First-principles data

Mg3O8Si2Zn (R-3m), (0001) in-plane biaxial strain of +0.8% by GGA-PBE → cell volume per atom 10 Å³ per atom
InIr4LiO8 (F-43m) by r²SCAN (remark: doubtful: it includes the strain energy of another functional's geometry) → heat of formation -0.9 eV atom⁻¹
KNbO3 (Pm-3m), +2% biaxial strain in the (001) plane, other dimensions held by GGA-PBEsol → average nearest-neighbour interatomic distance 2.180 Å, shortest K–neighbor distance in the first coordination shell 2.847 Å, longest K bond length in the first coordination shell 2.875 Å
KMnNa3O4 (P-1) by r²SCAN → net magnetization 0.3 μB per atom
BiNaSSe (I41md), (110) in-plane biaxial strain of -1.5% by GGA-PBE → cell volume per atom 25 Å³ per atom
chalcopyrite GaInP2, (001) in-plane biaxial strain of +1.5% by GGA-PBEsol → energy difference ΔE with respect to the unstrained lattice 3.326 meV atom⁻¹, average in-plane stress (σxx + σyy)/2 (tensile > 0) 1.594 GPa
enargite-type Cu3PS4, [100]–[001] shear strain: +6.75% by PBE0 → calculated VBM–CBM gap 2.9 eV
hcp Lu by GGA-PBEsol (remark: without LO-TO splitting) → highest Γ-point phonon frequency 126 1/cm
SSeW (P-3m1), P-3m1-ordered, unlike-pair fraction 10% by PBE0@PBE → calculated VBM–CBM gap 1.9 eV; vs measured: SSeW (P3m1): optical gap 1.9 eV (film, 1 layer, 0 K, photoluminescence)
ZrCuInBi (P4/nmm), -1% biaxial strain in the (001) plane by GGA-PBE → lattice parameter a 4.131 Å, length of lattice vector c 9.926 Å, theoretical density 9.382 g/cm³, average nearest-neighbour interatomic distance 2.872 Å, shortest Bi–neighbor distance in the first coordination shell 2.784 Å, longest Bi bond length in the first coordination shell 2.999 Å
GeN4Si2 (Pm), (100) in-plane biaxial strain of +2.4% by GGA-PBE (remark: doubtful) → energy difference ΔE with respect to the unstrained lattice 15.91 meV atom⁻¹
Cd2S3Zn (C2), (001) in-plane biaxial strain of +1% by GGA-PBEsol → lattice parameter a 12.81 Å, cell parameter along the b axis 5.706 Å, length of lattice vector c 7.961 Å, theoretical density 4.683 g/cm³, average nearest-neighbour interatomic distance 2.398 Å, shortest S–neighbor distance in the first coordination shell 2.338 Å
Li2Se7SrTa2 (I4/mmm) by GGA-PBE → theoretical density 5.909 g/cm³, average nearest-neighbour interatomic distance 2.626 Å, lattice parameter a 5.153 Å, length of lattice vector c 21.50 Å, average Se-site bond length (first coordination sphere) 2.580 Å
Ge5N8Si (I-4), (100) plane strained biaxially by -4.5%, remaining dimensions unchanged by HSE06@PBE → calculated smallest valence-to-conduction band gap at the same k-point 4.590 eV
CdCs2H6Hg (Fm-3m) by PBE+SOC → heat of formation -0.1 eV atom⁻¹
GeO4Si (P2) by GGA-PBE (remark: doubtful) → directionally averaged hole effective mass (harmonic mean) 5.601 m_e
O8SnZr3 (Immm) by GGA-PBEsol → cell volume per atom 13 Å³ per atom
Ag2Cu3InSn2 (Pm), P = 1.5 GPa by r²SCAN → cell volume per atom 18 Å³ per atom
delta-NW by GGA-PBEsol → density of states within about 0.2 eV of the Fermi energy 0.492 states/eV per atom, average electron speed at the Fermi level 7.331 10⁵ m/s, Drude plasma energy ħω_p averaged over directions 8.506 eV, ab-plane unscreened plasma frequency 8.274 eV, Drude plasma frequency for light polarized along c 8.953 eV, orientation-averaged ρλ product 5.212 10⁻¹⁶ Ω m²
O3-LiNiO2 by LDA → net magnetization 0.2 μB per atom
Ba2ZrTiO6 (Fm-3m), -1.5% uniaxial strain along [111], other dimensions held by r²SCAN → energy difference ΔE with respect to the unstrained lattice 3.455 meV atom⁻¹, tension-positive uniaxial stress -4.923 GPa
Nb2C (P-3m1) by r²SCAN → density of states within about 0.2 eV of the Fermi energy 0.334 states/eV per atom
MnPtAgSn (F-43m) by GGA-PBEsol → density of states within about 0.2 eV of the Fermi energy 0.377 states/eV per atom, average electron speed at the Fermi level 6.319 10⁵ m/s, spin polarization near the Fermi level -6.89 %, largest atomic spin magnetic moment 3.678 μB
InGaSe2 (I222), +0.75% biaxial strain in the (001) plane by r²SCAN → calculated smallest valence-to-conduction band gap at the same k-point 0.264 eV